Calculations on Ge₂AsP in #8 with MACE-MPA-0+D3(BJ) (machine-learned potential) (remark: without LO-TO splitting) yield a highest Γ-point phonon frequency of 319 cm⁻¹.
With PET-OMAD-S (machine-learned potential), we obtain for Ti2CuAl in Pmmm (remark: without LO-TO splitting) a highest Γ-point phonon frequency of 332 cm⁻¹.
Calculations on W₂MoS₅Se in #8 with PET-OMat-S+D3(BJ) (machine-learned potential) (remark: without LO-TO splitting) yield a highest Γ-point phonon frequency of 431 cm⁻¹.
With PET-MAD-S 1.6+D3(BJ) (machine-learned potential), we obtain for Sn₂NBr in #31 (remark: without LO-TO splitting) a highest Γ-point phonon frequency of 469 cm⁻¹.
With MACE-MPA-0 (machine-learned potential), we obtain for CoNiCuSn in #11 (remark: without LO-TO splitting) a highest Γ-point phonon frequency of 219 cm⁻¹.
With PET-MAD-S 1.6 (machine-learned potential), we obtain for Sc3In2AlN6 in C2/m (remark: without LO-TO splitting) a highest Γ-point phonon frequency of 680 cm⁻¹.
Calculations on BiSbSe₂Te in #166 with SevenNet-0+D3(BJ) (machine-learned potential) (remark: without LO-TO splitting) yield a highest Γ-point phonon frequency of 174 cm⁻¹. When BiSbSe2Te (alloy, R-3m) is measured, the highest zone-centre phonon is 186.6 cm⁻¹ (5 K, Raman).
With PBE, we obtain for Al4P2AsSb in R3m (remark: without LO-TO splitting) a highest Γ-point phonon frequency of 423 cm⁻¹.
With MACE-MPA-0+D3(BJ) (machine-learned potential), we obtain for InGa5Te5Se in Cm (remark: without LO-TO splitting) a highest Γ-point phonon frequency of 248 cm⁻¹.
With PBE, we obtain for PtCuAl₃ in #156 (remark: without LO-TO splitting) a highest Γ-point phonon frequency of 360 cm⁻¹.
With MACE-MPA-0 (machine-learned potential), we obtain for MgCd4Se5 in I-4m2 (remark: without LO-TO splitting) a highest Γ-point phonon frequency of 275 cm⁻¹.
Calculations on Ti5VC6 in C2/m with PET-OMat-S (machine-learned potential) (remark: without LO-TO splitting) yield a highest Γ-point phonon frequency of 716 cm⁻¹.
With PET-OMat-S (machine-learned potential), we obtain for Ni₃Sn₂Bi₂ in #12 (remark: without LO-TO splitting) a highest Γ-point phonon frequency of 195 cm⁻¹.
Calculations on TiNiSi in #129 with PBE (remark: without LO-TO splitting) yield a highest Γ-point phonon frequency of 393 cm⁻¹.
With PBE+D3(BJ), we obtain for Mg₂SiSe₆S in #146 (remark: without LO-TO splitting) a highest Γ-point phonon frequency of 469 cm⁻¹.
With PBE, we obtain for PdAuSn₈ in #21 (remark: without LO-TO splitting) a highest Γ-point phonon frequency of 147 cm⁻¹.